Calculated properties

At the DFT-r2SCAN level, HfZr in P-6m2 (-4.5% (0001) biaxial strain, out-of-plane dimension fixed) (remark: without LO-TO splitting) shows a maximum zone-center phonon frequency (no LO-TO splitting) of 154 cm⁻¹.
According to DFT (LDA), anti-Ruddlesden-Popper Ca4Sb2O has a c33 of 104.1 GPa, a c44 of 31.62 GPa, a Poisson's ratio (Voigt–Reuss–Hill average) of 0.221, a polycrystalline longitudinal sound velocity of 5.118 km s⁻¹, a S-wave velocity of the polycrystalline material of 3.063 km s⁻¹ and a ΘD (elastic) of 349.5 K.
At the PET-OMat-S (machine-learned potential) level, TiPt2NiSi4 in Pm (remark: without LO-TO splitting) shows a maximum zone-center phonon frequency (no LO-TO splitting) of 400 cm⁻¹.
According to DFT-PBE, Fe5Pt3Ni2 in P2/m has a density of states within about 0.2 eV of the Fermi energy of 0.597 states/eV per atom, a spin polarization around the Fermi energy of -30.67 % and a largest local spin magnetic moment μ_spin of 2.718 μ_B.
According to rigid-ion Morse (force field), MgZnO2 in P1 (Cm order with 58% unlike pairs) has an average volume per atom of 11.8 Å³/atom.
According to revPBE+D3(BJ), Al3AsSb2 in Imm2 has an effective mass of electrons of 0.36 m0.
At the DFT-r2SCAN level, Cs2PbSe3 in C2/m (remark: doubtful) shows a directionally averaged hole effective mass (harmonic mean) of 0.651 m0.
Measurements on PtSb2 (Pa-3) find a formation enthalpy of -161 kJ/mol (at 298 K, by direct synthesis calorimetry). At the optB86b-vdW level, platinum diantimonide (PtSb2) in P-3m1 (remark: doubtful: it includes the strain energy of another functional's geometry) shows a formation energy from the elements of -0.31 eV/atom.
According to DFT-r2SCAN, BaSrZr2O6 in Amm2 has an average volume per atom of 14.6 Å³/atom.
At the PET-OMat-S (machine-learned potential) level, CaZrNi10 in P6/mmm (remark: without LO-TO splitting) shows a maximum zone-center phonon frequency (no LO-TO splitting) of 367 cm⁻¹.
At the GFN1-xTB (tight binding) level, Si5C3Ge2 in R3m (at 10 GPa) shows an average volume per atom of 14.5 Å³/atom.
According to DFT-r2SCAN, Zr2PtNi in P4/mmm has a density of states within about 0.2 eV of the Fermi energy of 1.038 states/eV per atom and a Fermi velocity averaged over the Fermi surface of 4.213 10⁵ m/s.
At the PET-OMat-S+D3(BJ) (machine-learned potential) level, InGaTe2 in P-3m1 shows an average volume per atom of 32.5 Å³/atom.
According to PBE+U, Ag2CrGeO5 in P4/nmm has a net magnetic moment μ of 0.22 μ_B/atom.
As measured, unstrained BAs (zinc blende, F-43m) has a highest zone-centre phonon of 698 cm⁻¹ (single crystal, 294 K, Raman spectroscopy). According to r2SCAN+rVV10, BAs in P63/mmc (-1.5% biaxial strain in the (0001) plane) (remark: without LO-TO splitting) has a maximum zone-center phonon frequency (no LO-TO splitting) of 889 cm⁻¹.
As measured, Pb0.8Sn0.2S (alloy, Pnma) has a band gap of 1.22 eV (295 K, diffuse reflectance). At the DFT-HSE06 level, Pb4SnS5 in I4/mmm shows a calculated Eg of 0.37 eV.
According to DFT-PBE, SrAl2ZrO6 in R32 (at 12 GPa) has an effective mass of electrons of 1.42 m0.
According to DFT-PBE, MnFeNi6 in P4/mmm (+1% (001) biaxial strain, out-of-plane dimension fixed) has a net magnetic moment μ of 1.25 μ_B/atom.
At the DFT (LDA) level, Al2Sc4InGaN8 in Cmmm (remark: doubtful: it includes the strain energy of another functional's geometry) shows a formation energy from the elements of -1.47 eV/atom.
At the PET-OMAD-S (machine-learned potential) level, GaAl in R-3m (-2% equibiaxial strain in (0001)) shows a wavenumber of the lowest-lying optical phonon at the Brillouin zone centre (negative if imaginary) of 82.19 cm⁻¹.
According to DFT (LDA), Sn2NCl in R-3m has a c13 of 63.37 GPa, a c33 of 159.7 GPa, a c44 of 28.74 GPa, a Poisson's ratio (Voigt–Reuss–Hill average) of 0.360, a polycrystalline longitudinal sound velocity of 3.937 km s⁻¹ and a S-wave velocity of the polycrystalline material of 1.841 km s⁻¹.
At the DFT-PBE level, a free-standing 2D crystal of As2SeS2 shows an electron affinity χ of 3.72 eV.
According to DFT (LDA), SnSi4C5 in R3m (+2% equibiaxial strain in (10-10)) has a c lattice constant of 39.73 Å, a ρ of 4.164 g/cc, an average nearest-neighbor distance ⟨dNN⟩ of 1.915 Å, a minimum first-shell distance around Sn of 2.060 Å, a maximum first-shell bond length around tin of 2.223 Å and a strain along the (10-10) plane normal of -0.777 %.
According to DFT-PBE, Zr6SiGeO16 in C2 has an effective mass of electrons of 1.60 m0.
At the PBE+U level, NaTlMnO2 in P21/c shows a net magnetic moment μ of 0.00 μ_B/atom.
At the MACE-MPA-0 (machine-learned potential) level, Pb2TiSnO6 in Pmm2 (remark: without LO-TO splitting) shows a maximum zone-center phonon frequency (no LO-TO splitting) of 680 cm⁻¹.
According to DFT-r2SCAN, Ba4Ti2PtO10 in Cmce has a calculated smallest valence-to-conduction band gap at the same k-point of 2.432 eV.
According to CHGNet 0.3.0 (machine-learned potential), Ga2Al3As5 in I-4m2 (-0.8% equibiaxial strain in (001)) has an E(ε) − E(0) of 0.217 meV/atom and an average of the two in-plane principal stresses (tension taken as positive) of -0.164 GPa.
According to PBE+U, CsTl2FeF6 in Fm-3m has a formation energy from the elements of -2.45 eV/atom.
At the DFT-PBE level, HZO (HfZrO4) in I41/a (shear strain of +1.5% between the [110] and [001] directions) shows an average nearest-neighbor distance ⟨dNN⟩ of 2.065 Å, a minimum first-shell distance around Hf of 2.089 Å and a maximum first-shell bond length around hafnium of 2.096 Å.
In experiments on InTe (Fm-3m), the volume is 29.22 Å³/atom (diffraction). According to PET-OMAD-S+D3(BJ) (machine-learned potential), indium monotelluride (InTe) in C2/m has an average volume per atom of 27.8 Å³/atom.
When RbCl (Fm-3m) is measured, the band gap is 8.2 eV (NaCl type). At the rSCAN level, B1 rubidium chloride shows a calculated Eg of 5.39 eV.